K3Ta2AsSe11 (Cc)
functional: DFT (LDA)
volume: 25.5 Å³ per atom
measured: volume = 27.78 Å³/atom (diffraction)